Computed values

We ran r²SCAN on Ba2InO6Sb in P4/mmm, tetragonal and found that its atomic volume is 14.5 Å3/atom. We ran GGA-PBEsol on scandium oxide in R-3c, rhombohedral and found that its static relative permittivity is 20.4. As measured, Sc2O3 (Ia-3) has a static permittivity of 14. When MgS2TeZn2 in Imm2, orthorhombic is calculated with MACE-MPA-0 (machine-learned potential), the lowest zone-center optical phonon frequency (negative if imaginary) is 45.70 cm⁻¹. We ran HSE06@PBE on PtS3SeSn in P3m1, trigonal (ε_biax = +0.8% in the (0001) plane) and found that its computed band gap Eg is 1.12 eV.